Computed values

[fully quasi-harmonic phonons in HSE06 (with r²SCAN's k-mesh correction)] beryllium orthosilicate [I-42d]: mean linear thermal expansivity at room temperature from fully quasi-harmonic HSE06 phonons = 3.8 ×10⁻⁶ K⁻¹; vs measured: Be2SiO4 (phenacite, R-3): linear thermal expansion coefficient = 6.36 10⁻⁶/K (298 to 1273 K)
[PBE0] hafnium orthosilicate [P6422]: magnetic moment = 0.0 Bohr magnetons per atom
[r²SCAN+rVV10] HfSeS2 [P21/m]: elastic shear modulus = 28 GPa, Young's modulus = 70 GPa
[r2SCAN] Dy2Ni3B6 [Cmmm]: formation energy = -0.6 eV per atom
[r2SCAN] YTaFe2Ru2Sn2 [P-4m2]: theoretical density = 10.18 g/cm3, cohesive energy of the solid = 5.24 eV per atom, N(E_F) = 0.519 per eV per atom
[the Boltzmann equation for a metal (r²SCAN, scaled by Ziman's formula, with PBEsol's spin-orbit correction)] B2 IrAl, spin-orbit: if heavy: phonon contribution to the resistivity at 77 K from Ziman's formula with the r2SCAN functional and any spin-orbit coupling (SOC) correction = 0.68 uOhm cm
[r²SCAN+rVV10] TlAg4In3S8 [P-4m2]: K_0 = 62 GPa
[HSE06] La2BiTh2SbO2NH [Pmm2]: volume per atom = 21 Å³ per atom
[r2SCAN] Cu3Ag6Zn2Si2 [I-43m]: magnetic moment = 0.0 Bohr magnetons per atom
[HSE06] Ag2Ti2O2(AsO4)(PO4) [Pna21]: calculated energy band gap = 4.0 eV
[r2SCAN] NaCoPdO4 [Imma]: K_0 = 152 GPa
[r2SCAN] Ta5W4B2 [Cmmm]: magnetic moment = 0.0 Bohr magnetons per atom
[r²SCAN+rVV10] Sb2Se2S [R3m]: calculated smallest direct gap = 0.52 eV; vs measured: Sb2Se2S (alloy, Pnma): band gap = 1.25 eV (nanostructure, optical absorption)
[r2SCAN] orthorhombic iridium monosilicide: volume per atom = 14 Å³ per atom; vs measured: volume = 13.99 Å³/atom (diffraction)
[r2SCAN] Ga3Al3O8(010) slab [Cm]: E_surf = 1.6 J/m²
[r2SCAN] Be4TeSe3 [P-43m], temperature: 300: κ_L along the highest-κ direction at room temperature (r2SCAN, BTE) = 46.94 W/mK, κ_L (avg., isotopically pure, 300 K, r2SCAN-BTE) = 70.78 W/mK, Γ_4ph/Γ_total of heat-carrying phonons at room temperature (r2SCAN, BTE) = 5.6 %, phonon mean free path at which the normalized cumulative κ_L reaches 0.5 (BTE with r2SCAN, T = 300 K) = 142.7 nm, κ_L along a at room temperature (BTE, r2SCAN) = 46.94 W/mK, component of the lattice thermal conductivity tensor along b at room temperature (DFT-r2SCAN, BTE) = 46.94 W/mK